Measurements on ZnS (phase not stated) find a formation enthalpy of -205.98 kJ/mol, or -1.0674 eV/atom (298.15 K).
Task: estimate the DFT (PBEsol) result for 4H-ZnS (initialized in the P63mc phase).
Answer: formation energy per atom -0.82 eV/atom

Task: estimate the GLLB-SC result for a two-dimensional crystal of Sb₂OTe₂.
Answer: calculated band gap 1.85 eV

Q: What does DFT (PBE) give for trigonal RuMo (P3̄m1, #164)?
A: The a-axis lattice constant is 2.764 Å, the c lattice constant is 9.002 Å, the mass per unit volume is 10.99 g/cc, the avg. NN distance r_NN is 2.682 Å and the shortest interatomic distance involving Ru is 2.682 Å.

Task: estimate the DFT-LDA result for rhombohedral FeMnLa₂O₆ (R3̄, #148) (uniaxially strained by +2% along [0001]) (remark: not the ground state).
Answer: total magnetic moment per atom 0.10 μB/atom

Task: estimate the DFT (PBE) result for tetragonal TiCdCu₂Te₄ (I4̄2m, #121) (uniaxially strained by +1% along [110]).
Answer: avg. transverse strain ε_T -0.355 %

Q: What does LDA+SOC give for a two-dimensional crystal of BiLiBr₄?
A: The calculated band gap is 2.01 eV.

Q: What does DFT (PBEsol) give for orthorhombic CdNaSb (Pnma, #62) (+1.2% (100) biaxial strain)?
A: The strain energy E_s is 1.825 meV per atom and the direction-averaged in-plane stress σ_ip (positive for tension) is 0.929 GPa.

Task: estimate the PET-MAD-S 1.6 (machine-learned potential) result for B20 CoSi (P213).
Answer: atomic volume 10.5 Å³/atom

Experiment gives Au (Fm-3m) a volume of 16.88 Å³/atom (293 K, diffraction).
Task: estimate the RPBE result for Au (Fm-3m).
Answer: atomic volume 18.8 Å³/atom

Task: estimate the GW (G₀W₀@PBEsol) result for NbF5 (I4/m).
Answer: calculated band gap 8.09 eV

Q: What does DFT (PBE) give for orthorhombic SnSi₂O₆ (C222, #21) (pressure: 4 GPa) (remark: doubtful)?
A: The m_h* (harmonic average over directions) is 1.789 m_0.

Task: estimate the SCAN result for monoclinic Cu₄AgNi (Cm, #8) (remark: doubtful: it includes the strain energy of another functional's geometry).
Answer: formation energy per atom 0.13 eV/atom

Q: What does DFT (PBEsol) give for tetragonal NiPtCoFe₃ (P4mm, #99)?
A: The mass per unit volume is 11.29 g/cc, the avg. NN distance r_NN is 2.474 Å, the a-axis lattice constant is 2.641 Å, the c lattice constant is 10.13 Å and the mean distance d_avg of the 12 nearest atoms from the Pt site is 2.651 Å.

Task: estimate the DFT (PBEsol) result for rhombohedral InBPAs (R3m, #160).
Answer: arithmetic mean of the Voigt and Reuss shear moduli 45.30 GPa, Young's modulus (Voigt–Reuss–Hill average) 114.8 GPa, elastic stiffness coefficient c11 128.7 GPa, elastic stiffness coefficient c12 45.42 GPa, elastic stiffness coefficient c13 49.15 GPa and elastic stiffness coefficient c33 212.6 GPa

Q: What does rev-vdW-DF2 give for tetragonal AgNaSe (P4/nmm, #129) (remark: doubtful: the gap is so narrow that the bands may be inverted)?
A: The electron effective mass m* is 0.06 m_0.

Task: estimate the r2SCAN meta-GGA result for L21 InAu₂Lu (+1.5% (001) biaxial strain).
Answer: mass per unit volume 13.93 g/cc, avg. NN distance r_NN 2.982 Å, min. Au–1NN distance 2.982 Å, distance from Au to its farthest first-shell neighbor 2.982 Å and ε_zz (z normal to the (001) plane) -2.373 %

Q: What does optB88-vdW give for orthorhombic PdAgSi₂ (Cmcm, #63)?
A: The density of states N(E) averaged over approximately E_F ± 0.2 eV is 0.399 states/eV per atom.

Q: What does r2SCAN meta-GGA give for trigonal Ga₃As₂Sb (P3m1, #156) (at the lattice parameters of In₃As₂Sb)?
A: The elastic stiffness coefficient c33 is 60.25 GPa, the elastic stiffness coefficient c44 is 26.32 GPa, the isotropic Poisson ratio (VRH) is 0.004, the v_L (polycrystal) is 3.572 km/s, the transverse acoustic velocity v_T in polycrystalline form is 2.521 km/s and the Debye temperature from elastic constants is 259.9 K.

Task: estimate the r2SCAN meta-GGA result for CuZn2InSe4 (I-42m) (at 2 GPa).
Answer: atomic volume 22.9 Å³/atom

Task: estimate the DFT (PBE) result for monoclinic BiPb₂PS₆ (C2/m, #12).
Answer: atomic volume 23.7 Å³/atom

Q: What does r2SCAN meta-GGA give for Sr2HfPbO6 (Fm-3m) (at 4.5 GPa) (remark: doubtful)?
A: The electron effective mass m* is 0.36 m_0.

Task: estimate the optB88-vdW result for hexagonal ZrWS₂Te₂ (P6̄m2, #187).
Answer: atomic volume 23.4 Å³/atom

Q: What does DFT (PBEsol) give for trigonal AlGa₇P₈ (P3m1, #156)?
A: The atomic volume is 20.1 Å³/atom.

As measured, SiO2 (P41212) at ambient pressure has a highest zone-centre phonon of 1196 cm⁻¹ (powder, infrared spectroscopy).
Task: estimate the PBE+D3(BJ)-ATM result for α-cristobalite SiO₂ (P4₁2₁2, #92) (pressure: 3 GPa) (remark: without LO-TO splitting).
Answer: highest Γ-point phonon frequency 1125 cm⁻¹

Task: estimate the HSEsol result for trigonal NiCrSe₂ (P3̄m1, #164).
Answer: total magnetic moment per atom 0.50 μB/atom

Task: estimate the PET-OMat-S (machine-learned potential) result for orthorhombic NbTaS₅ (Amm2, #38).
Answer: atomic volume 25.0 Å³/atom

Q: What does GFN1-xTB (tight binding) give for orthorhombic InGa₅As₆ (Pmm2, #25)?
A: The atomic volume is 24.2 Å³/atom.

Q: What does DFT-LDA give for orthorhombic ZnHg₂Cd₂Te₅ (Imm2, #44)?
A: The arithmetic mean of the Voigt and Reuss shear moduli is 14.86 GPa, the Young's modulus (Voigt–Reuss–Hill average) is 40.58 GPa, the isotropic Poisson ratio (VRH) is 0.365, the v_L (polycrystal) is 3.200 km/s and the transverse acoustic velocity v_T in polycrystalline form is 1.475 km/s.

Q: What does PBE+D3(BJ) give for trigonal As₂PI (P3m1, #156)?
A: The atomic volume is 22.7 Å³/atom.

Task: estimate the SevenNet-0+D3(BJ) (machine-learned potential) result for trigonal GaBaLiF₆ (P3̄1c, #163) (uniaxially strained by +1% along [0001]).
Answer: atomic volume 15.0 Å³/atom

Task: estimate the CHGNet 0.3.0 (machine-learned potential) result for Na3As-type Rb₃Sb (-1.2% (0001) biaxial strain).
Answer: strain energy E_s 0.836 meV per atom and direction-averaged in-plane stress σ_ip (positive for tension) -0.199 GPa

Task: estimate the Stillinger-Weber (force field) result for Hg2SeTe (R3m).
Answer: wavenumber of the lowest-lying optical phonon at the Brillouin zone centre (negative if imaginary) 41.24 cm⁻¹